{"formula": "ScNaSe2", "sg": "R3m", "xc": "LDA", "volume [Å³/atom]": 22.1}
{"formula": "SrBa2S3", "sg": "P-3m1", "xc": "PBEsol", "hole eff. mass (directional harmonic avg.) [m₀]": 0.521, "arithmetic mean of the Voigt and Reuss shear moduli [GPa]": 28.39, "Hill Young's modulus E_H [GPa]": 71.19, "elastic stiffness constant C11 [GPa]": 82.89, "elastic stiffness constant C12 [GPa]": 26.18}
{"formula": "TaRu3Ge2", "sg": "P4/mmm", "xc": "HSE06", "calculated E_gap [eV]": 0.00}
{"formula": "LaPt2Sn2", "sg": "I4/mmm", "xc": "rev-vdW-DF2", "density of states N(E) averaged over approximately E_F ± 0.2 eV [states/eV per atom]": 0.453}
{"formula": "Zn2La3Si", "sg": "Cmmm", "xc": "HSE06", "remark": "without LO-TO splitting", "highest phonon wavenumber at q = 0 (without LO–TO splitting) [cm⁻¹]": 242}
{"formula": "CoCu2In2", "sg": "P3m1", "xc": "HSE12s", "remark": "doubtful", "total magnetic moment per atom [Bohr magnetons per atom]": 0.39}
{"formula": "ScAlSi", "sg": "I41md", "xc": "vdW-DF-cx", "E_form [eV atom⁻¹]": -0.45}
{"formula": "Cu2AgMg3", "sg": "P-3m1", "xc": "PBEsol", "E_form [eV atom⁻¹]": -0.11}
{"formula": "Ca2RbCsP2", "sg": "P4mm", "xc": "PBEsol", "volume [Å³/atom]": 32.7}
{"formula": "MgCd3Te4", "sg": "Pmm2", "case": "+1.2% shear strain between [001] and [010]", "xc": "mBJ", "calculated E_gap [eV]": 2.05}
{"formula": "Al2GaN3", "sg": "Immm", "case": "(010) plane strained biaxially by -0.75%", "xc": "r²SCAN", "a-axis length [Å]": 2.878, "b lattice parameter [Å]": 4.129, "c-axis length [Å]": 8.640, "crystal density [g/cm^3]": 5.360, "average nearest-neighbor distance ⟨d_NN⟩ [Å]": 2.016, "minimum first-shell coordination distance d_min of Ga [Å]": 2.064}
{"formula": "Cd2BeS3", "sg": "Cmc2_1", "xc": "PBEsol", "remark": "without LO-TO splitting", "highest phonon wavenumber at q = 0 (without LO–TO splitting) [cm⁻¹]": 537}
{"formula": "CaNa2GeCl6", "sg": "R3", "xc": "r²SCAN", "a-axis length [Å]": 6.927, "c-axis length [Å]": 18.55, "crystal density [g/cm^3]": 2.400, "average nearest-neighbor distance ⟨d_NN⟩ [Å]": 2.702, "minimum first-shell coordination distance d_min of Ge [Å]": 2.680, "longest Ge bond length in the first coordination shell [Å]": 2.694}
{"formula": "ScAlSb2S6", "sg": "R3m", "xc": "r2SCAN+D3(BJ)", "crystal density [g/cm^3]": 3.838, "average nearest-neighbor distance ⟨d_NN⟩ [Å]": 2.554, "a-axis length [Å]": 3.732, "c-axis length [Å]": 54.65, "average Sc-site bond length (6 nearest neighbors) [Å]": 2.597}
{"formula": "CaSrSi", "sg": "F-43m", "xc": "LDA", "hole eff. mass (directional harmonic avg.) [m₀]": 0.485, "arithmetic mean of the Voigt and Reuss shear moduli [GPa]": 20.77, "Hill Young's modulus E_H [GPa]": 52.53, "elastic stiffness constant C11 [GPa]": 78.30, "elastic stiffness constant C12 [GPa]": 16.65}
{"formula": "Ga2PdRu", "sg": "Fm-3m", "xc": "HISS", "bulk modulus K [GPa]": 207}
{"formula": "AlCuIrTi", "sg": "F-43m", "xc": "HSE06", "density of states N(E) averaged over approximately E_F ± 0.2 eV [states/eV per atom]": 0.648, "Fermi-surface average of v_F [10⁵ m/s]": 3.688}
{"formula": "zinc-blende AlP", "sg": "F-43m", "case": "+1.5% biaxial strain in the (111) plane", "lab value": "unstrained AlP (zincblende, F-43m): refractive index = 3 (at 500 nm)", "xc": "PBEsol", "static refractive index n(0) averaged over directions": 2.891, "signed birefringence (n_ε − n_ω)": -0.026}
{"formula": "H4PbNCl3", "sg": "R3", "case": "strained +3.38% in shear between [1-100] and [0001]", "xc": "HSE06", "calculated smallest direct gap [eV]": 3.770}
{"formula": "ZnPt2Mo", "sg": "P4/mmm", "xc": "HSE06", "lowest zone-centre optic mode frequency (negative when imaginary) [cm⁻¹]": 91.61}
{"formula": "CeCuOS", "sg": "P4/nmm", "lab value": "volume = 16.06 Å³/atom (diffraction)", "xc": "MACE-MPA-0 (machine-learned potential)", "volume [Å³/atom]": 16.4}
{"formula": "MnCd2I6", "sg": "P-31m", "xc": "PBEsol+DMFT", "max. long-lived d moment (PM state) [μ_B]": 4.868, "highest instantaneous on-site magnetic moment of the d electrons [μ_B]": 4.881}
{"formula": "ScRbS2O8", "sg": "P-3m1", "xc": "r²SCAN", "remark": "doubtful", "hole eff. mass (directional harmonic avg.) [m₀]": 3.326}
{"formula": "TlKSrO2", "sg": "C2/m", "xc": "MACE-MPA-0+D3(BJ) (machine-learned potential)", "transverse elastic wave velocity in the polycrystal [km/s]": 1.875, "Debye temperature (elastic) [K]": 225.2}